Calculated properties

GGA-PBEsol gives rhombohedral bismuth triiodide (remark: doubtful: it includes the strain energy of another functional's geometry) a formation energy per atom of -0.7 eV atom⁻¹. As measured, BiI3 (R-3) has a formation enthalpy of -150.6 kJ/mol (298 K).
GGA-PBEsol gives CGeO8SiSn in Imm2 a formation energy per atom of -1.6 eV atom⁻¹.
PET-OMat-S (machine-learned potential) predicts that MoN2Ta in P-3m1 has a formation energy per atom of -0.7 eV atom⁻¹.
r2SCAN+rVV10 predicts that Si11Sn in Cm (remark: doubtful: it includes the strain energy of another functional's geometry) has a formation energy per atom of 0.1 eV atom⁻¹.
GGA-PBE gives beta-silicon nitride (remark: doubtful) a formation energy per atom of -1.0 eV atom⁻¹. In experiments on it, the formation enthalpy is -828 kJ/mol (powder, 298.15 K, fluorine combustion calorimetry).
GGA-PBE predicts that In2NP in P3m1 has a formation energy per atom of 0.1 eV atom⁻¹.
LDA gives a 2D slab of BiSSbTe2 in R3m (1L) (remark: doubtful: it includes the strain energy of another functional's geometry) a formation energy per atom of -0.1 eV atom⁻¹.
GGA-PBEsol gives beta-stannous fluoride in P212121 a formation energy per atom of -2.3 eV atom⁻¹. Experiment gives SnF2 (monoclinic, C2/c) a formation enthalpy of -649 kJ/mol.
PBE+D3(BJ) predicts that a 2D slab of HfS8Sn2Ta in P2/m (1L) has a formation energy per atom of -0.8 eV atom⁻¹.
GGA-PBEsol predicts that Al6As2P3Sb in C2 has a formation energy per atom of -0.4 eV atom⁻¹.
GGA-PBE gives cesium lead bromide in Amm2 (remark: doubtful: it includes the strain energy of another functional's geometry) a formation energy per atom of -1.4 eV atom⁻¹.
LDA predicts that AuCu3-type YIn3 in Pm-3m (remark: doubtful: it includes the strain energy of another functional's geometry) has a formation energy per atom of -0.5 eV atom⁻¹.
MACE-MPA-0 (machine-learned potential) gives AsB2In2P3 in Fmm2 (remark: doubtful: it relaxed to a cell whose proportions differ from the given one's by over 8%) a formation energy per atom of 0.1 eV atom⁻¹.
PET-MAD-S 1.6 (machine-learned potential) predicts that HfN8Pb2Si3 in C2 has a formation energy per atom of -0.5 eV atom⁻¹.
GGA-PBEsol predicts that InN5Sc3Y in I4mm has a formation energy per atom of -1.5 eV atom⁻¹.
GGA-PBE gives AgCu3O2 in R-3m a formation energy per atom of -0.3 eV atom⁻¹.
MACE-MPA-0 (machine-learned potential) predicts that VCr3 in Fm-3m has a formation energy per atom of 0.0 eV atom⁻¹.
PET-MAD-S 1.6 (machine-learned potential) predicts that In2Ga2As2SbP in Pm has a formation energy per atom of -0.3 eV atom⁻¹.
GGA-PBE predicts that ordered Hg0.5Zn0.5Te in P3m1 has a formation energy per atom of -0.3 eV atom⁻¹.
r²SCAN gives AlGaBP3 in Pm (remark: doubtful: it includes the strain energy of another functional's geometry) a formation energy per atom of -0.4 eV atom⁻¹.
LDA predicts that Li2CdGeO4 in C2221 (remark: doubtful: it includes the strain energy of another functional's geometry) has a formation energy per atom of -2.0 eV atom⁻¹.
GGA-PBE gives 6R-CaSi2 in R-3m a formation energy per atom of -0.4 eV atom⁻¹. Experiment gives CaSi2 (R-3m) a formation enthalpy of -113.4 kJ/mol (6-layer polytype, powder, 298 K, Knudsen effusion mass spectrometry and microbalance).
rev-vdW-DF2 predicts that ordered Cd0.5Hg0.5S in P3m1 has a formation energy per atom of -0.5 eV atom⁻¹.
PBE+D4 gives NaSr3BiO6 in R-3c a formation energy per atom of -2.2 eV atom⁻¹.
GGA-PBEsol predicts that Hf4Sn2Tl in Cmmm has a formation energy per atom of -0.1 eV atom⁻¹.
r²SCAN predicts that Y3In3AlGaN8 in Cm (remark: doubtful: it includes the strain energy of another functional's geometry) has a formation energy per atom of -0.8 eV atom⁻¹.
rev-vdW-DF2 predicts that InMnPCl in R3m has a formation energy per atom of -0.4 eV atom⁻¹.
r²SCAN predicts that Al4NbO16Ta3 in Immm has a formation energy per atom of -3.2 eV atom⁻¹.
MACE-MPA-0+D3(BJ) (machine-learned potential) predicts that N2O6Zn in Pa-3 has a formation energy per atom of -0.8 eV atom⁻¹. Measurements on it find a formation enthalpy of -483.7 kJ/mol, or -0.557 eV/atom (298 K).
GGA-PBEsol predicts that N4NbSc2Ta in P-6m2 (remark: doubtful: it includes the strain energy of another functional's geometry) has a formation energy per atom of -2.1 eV atom⁻¹.
GGA-PBE predicts that Al3InP2As2 in P1 has a formation energy per atom of -0.5 eV atom⁻¹.
PET-OMat-S (machine-learned potential) predicts that B4Fe4NiPdPt2 in Amm2 has a formation energy per atom of -0.1 eV atom⁻¹.